Formula & Symmetry & Case & Functional & Remark & Result & lab value \\
\hline
tetragonal YNbO4 & I41/a & no spin & HSE & - & calculated electronic band gap 5.57 eV & YNbO4 (C2/c): band gap 4.1 eV (powder, absorption edge and luminescence excitation) \\
tetragonal cadmium diphosphide & - & point defect Ni(i) & r2SCAN, against HSE06's band edges & - & EC − ED 1.68 eV; trap depth of the deepest defect level, relative to the nearest band edge 0.46 eV & - \\
Sr2MgTeO6 & C2/m & (100) surface & r2SCAN+rVV10 & may be polar & E_surf 1.61 J m⁻² & - \\
Mg2Fe2ZrTiP6O24(01-15) & R3 & - & r2SCAN+U & - & E_surf 0.83 J m⁻² & - \\
In3S4 & R-3m & - & r2SCAN+rVV10 & - & atomic volume 22.2 Å³/atom & In3S4 (Fd-3m): volume 22.02 Å³/atom (diffraction) \\
Ag2KSbS4 & I-42m & - & r²SCAN & - & density 4.13 g/cc; ΔE vs. competing phases -1 meV/atom; cohesive energy (E_coh) 3.11 eV atom⁻¹ & - \\
Ni3Pd2 & R-3m & - & r²SCAN & - & density 10.23 g/cc; ΔE vs. competing phases 77 meV/atom; cohesive energy (E_coh) 4.35 eV atom⁻¹; DOS(EF) 0.74 per eV per atom & - \\
PbTlRh3Se2(0001) & R-3m & - & r2SCAN+rVV10 & - & E_surf 0.78 J m⁻² & - \\
Ag8Cu8Hg8Ge7MoS32 & I-4 & - & r²SCAN & - & formation energy -0.33 eV atom⁻¹ & - \\
Mo7Nb3 & C2/m & - & r2SCAN+rVV10 & - & shear modulus G 106 GPa; modulus of elasticity 278 GPa & - \\
BiYLa & I4/mmm & - & r²SCAN & - & shear modulus G 25 GPa; modulus of elasticity 64 GPa & - \\
Zn3Te2Se & Cc & - & r2SCANh & - & atomic volume 26.5 Å³/atom & - \\
orthorhombic FeLuO3 & - & - & r2SCAN+U & - & formation energy -2.84 eV atom⁻¹ & - \\
Ca2Pt8P & P-6m2 & (0001) surface & r²SCAN & - & workfunction 3.78 eV & - \\
RbAs3O8 & C2/c & - & HSE & - & formation energy -1.34 eV atom⁻¹ & - \\
MgTm8Pb15Sb8O48 & P1 & - & r2SCANh & with spin-orbit coupling & ΔE vs. competing phases 45 meV/atom & - \\
thallium(I) metavanadate & Pbcm & - & r²SCAN & - & net spin moment 0.00 Bohr magnetons per atom & - \\
h-BN & P63/mmc & Fe on B's site & the study of a defect (r2SCAN+rVV10, against HSE06's band edges) & - & defect formation energy E_f (EF at midgap, most favorable chemical potentials) 4.22 eV & - \\
Cr3Mg2O8 & P6_3mc & - & HSE & the magnetic order is undecided & net spin moment 0.46 Bohr magnetons per atom & - \\
Cd3Li2O4(0001) & R-3m & against: water & G0W0 from r2SCAN, with the vacuum from r2SCAN & - & G0W0 ionization potential 4.80 eV; EA (G0W0) 2.74 eV & - \\
Tc2VZr(331) & Fm-3m & - & r²SCAN & - & workfunction 3.91 eV & - \\
D0a Cu3Ti(102) & - & - & r²SCAN & - & E_surf 2.09 J m⁻² & - \\
InAlBi2 & I-42d & - & GGA-PBEsol & - & B0 39 GPa & - \\
KNF5(111) & P-1 & - & r²SCAN & - & E_surf 0.17 J m⁻² & - \\
SnIn2ZnP4 & I-42m & - & HSE & - & calculated direct gap Eg^dir 1.46 eV & - \\
CuGe12Si16P3(001) & P1 & - & r²SCAN & may be polar & E_surf 1.09 J m⁻² & - \\
stibiotantalite (TaSbO4) & - & without spin polarization & HSE & - & calculated direct gap Eg^dir 4.18 eV; density 7.43 g/cc & TaSbO4 (stibiotantalite, Pna21): density 7.5 g/cm³; TaSbO4 (Pna21): band gap 3.7 eV (powder, diffuse reflectance) \\
Bi4Te5S & R-3m & elements: metals & r2SCAN+rVV10 & - & lowest formation energy of an AB + BA antisite defect pair 1.39 eV & - \\
Ga2SiS & I-42d & (110) surface & r2SCAN+rVV10 & - & E_surf 0.89 J m⁻² & - \\
Ag2S3 & Fdd2 & point defect P(S) & the study of a defect (r2SCAN+rVV10, along one configuration coordinate) & - & Huang-Rhys factor of the defect 6.0; width of the acceptor-related luminescence band at room temperature 0.24 eV & - \\
NbAgRb2Se4 & Fddd & - & HSE & - & calculated electronic band gap 2.60 eV & - \\
LiSr24Ca7O32 & R3m & - & r²SCAN & - & formation energy -2.93 eV atom⁻¹ & - \\